Computed values

Rh₃ReAs₄ (Pm, monoclinic), under biaxial strain of -2% in the (001) plane
functional: r2SCAN
density of states N(E) averaged over approximately EF ± 0.2 eV: 0.462 states/eV per atom
energy difference ΔE with respect to the unstrained lattice: 10.71 meV per atom
mean in-plane stress σ∥ (positive = tensile): -5.639 GPa

Cs₂KCrBrCl₅ (I4mm, tetragonal)
functional: PBEsol
maximum site-projected spin moment: 2.820 μ_B

P (P4₂/mnm, tetragonal)
functional: rev-vdW-DF2
V/N: 18.1 Å^3/atom
lab value: P (Cmce): volume = 19.03 Å³/atom (293 K, diffraction)

Al2Ga2P3As (P3m1)
functional: r2SCAN+D3(BJ)
calculated direct band gap: 1.826 eV

BaNiSn2 (Cmcm)
functional: PBEsol
bulk modulus B: 62 GPa

AgCu4CoSn2 (Pmm2), +2% biaxial strain in the (010) plane
functional: r2SCAN
density of states N(E) averaged over approximately EF ± 0.2 eV: 0.535 states/eV per atom
degree of spin polarisation around EF: -51.27 %
maximum site-projected spin moment: 1.539 μ_B
energy difference ΔE with respect to the unstrained lattice: 20.44 meV per atom
mean in-plane stress σ∥ (positive = tensile): 4.341 GPa

FeCo₂Pd (P4/mmm, tetragonal)
functional: WC
net spin moment: 1.60 μB/atom

Rh7Ag (Fm-3m), +1.2% biaxial strain in the (001) plane
functional: r2SCAN+rVV10
V/N: 14.1 Å^3/atom

ScNiBi₂ (P4/nmm, tetragonal), at 2 gigapascals
functional: PBEsol+DMFT
largest long-lived d-shell local moment in the paramagnetic state: 0.060 μ_B
largest instantaneous d-shell magnetic moment: 0.936 μ_B
mass enhancement m*/m: 1.122

Pt₂FeCo (Imm2, orthorhombic)
functional: HSEsol
calculated band gap: 0.00 eV

Si (R3̄m, rhombohedral)
functional: r2SCAN
D_calc: 3.366 g cm⁻³
average nearest-neighbour interatomic distance: 2.620 Å
lattice parameter along the a axis: 2.620 Å
lattice parameter c: 20.98 Å
Si-site bond length averaged over the 12 nearest neighbours: 2.699 Å
lab value: Si (α): density = 2.33 g/cm³ (298 K)

UPdSb₂ (P4/nmm, tetragonal), (001) in-plane biaxial strain of +3%, no out-of-plane cell relaxation
functional: PBEsol
density of states N(E) averaged over approximately EF ± 0.4 eV: 1.889 states/eV per atom
maximum site-projected spin moment: 1.952 μ_B
energy difference ΔE with respect to the unstrained lattice: 26.44 meV per atom
mean in-plane stress σ∥ (positive = tensile): 5.856 GPa

KMg₄PAs₂ (P4/mmm, tetragonal)
functional: LDA
calculated direct band gap: 1.330 eV

Mo3Rh2Cu3 (R32)
functional: vdW-DF2
remark: doubtful: it includes the strain energy of another functional's geometry
formation energy per atom: 0.24 eV per atom

Rh₃Ni₅ (I4̄m2, tetragonal)
functional: LDA
density of states N(E) averaged over approximately EF ± 0.2 eV: 1.847 states/eV per atom
degree of spin polarisation around EF: -17.94 %
maximum site-projected spin moment: 0.486 μ_B

Zr₄TaN₄ (I4/m, tetragonal)
functional: PET-OMAD-S (machine-learned potential)
V/N: 12.7 Å^3/atom

Ti₂Bi (I4/mmm, tetragonal), at 8 gigapascals
functional: TM
density of states N(E) averaged over approximately EF ± 0.2 eV: 1.148 states/eV per atom

Ag₂AlInS₂Te₂ (C2, monoclinic)
functional: r2SCAN
electron effective mass m*: 0.16 m₀

TaWMo₃ (Cm, monoclinic), under biaxial strain of -3.6% in the (001) plane
functional: PBEsol
density of states N(E) averaged over approximately EF ± 0.2 eV: 0.474 states/eV per atom
energy difference ΔE with respect to the unstrained lattice: 55.17 meV per atom
mean in-plane stress σ∥ (positive = tensile): -15.59 GPa

FeCuSb₂O₆ (R3, rhombohedral), constrained to the FeCuBi₂O₆ lattice
functional: PBEsol
density of states N(E) averaged over approximately EF ± 0.2 eV: 0.314 states/eV per atom
degree of spin polarisation around EF: 18.40 %
maximum site-projected spin moment: 3.767 μ_B

AgAuNiSn (P3m1, trigonal)
functional: r2SCAN-L
density of states N(E) averaged over approximately EF ± 0.2 eV: 0.409 states/eV per atom
Fermi velocity averaged over the Fermi surface: 5.903 10⁵ m/s

Au2CuAgIn4Te8 (Amm2), +3% biaxial strain in the (001) plane
functional: r2SCAN
lattice parameter along the a axis: 9.295 Å
b: 9.312 Å
lattice parameter c: 12.30 Å
D_calc: 6.380 g cm⁻³
average nearest-neighbour interatomic distance: 2.736 Å
shortest bond length from Ag to its first coordination sphere: 2.771 Å

PbBeS₂ (R3̄m, rhombohedral), at 1.5 gigapascals
functional: PBEsol
V/N: 17.7 Å^3/atom

PuF3 (P63/mmc)
functional: HISS
calculated band gap: 5.59 eV

BaZnBiH (P3m1, trigonal)
functional: PBEsol
electron effective mass m*: 0.04 m₀

La₃Ni₂Sn₇ (Cmmm, orthorhombic), uniaxially strained by -2.4% along [010]
functional: PBEsol
V/N: 23.7 Å^3/atom

zircon-type LuVO₄, uniaxial ε_[110] = +1%, ε⊥ = 0
functional: HSE06
calculated band gap: 4.44 eV
lab value: unstrained LuVO4 (I41/amd): band gap = 3.76 eV (optical absorption)

Y₃CoTe (P2₁/m, monoclinic)
functional: MACE-MPA-0 (machine-learned potential)
remark: without LO-TO splitting
highest Γ-point phonon frequency: 158 cm-1

Li₃NbO₈ (I4̄2m, tetragonal)
functional: r2SCAN
C33: 80.79 GPa
C44: 17.36 GPa
Poisson's ratio (Voigt–Reuss–Hill average): 0.270
vL (polycrystal): 5.529 km s⁻¹
transverse elastic wave velocity in the polycrystal: 3.104 km s⁻¹
θD from the mean sound velocity: 469.3 K

ordered Sr₀.₅Ca₀.₅Te₂ (P4/nbm, tetragonal), uniaxially strained by +0.8% along [110]
functional: r2SCAN
V/N: 33.6 Å^3/atom

Nb3ZrSi2Sn2 (P-6m2)
functional: HSE06
calculated band gap: 0.00 eV

Ti₆GeSb (Pm3̄, cubic)
functional: LDA
V/N: 15.8 Å^3/atom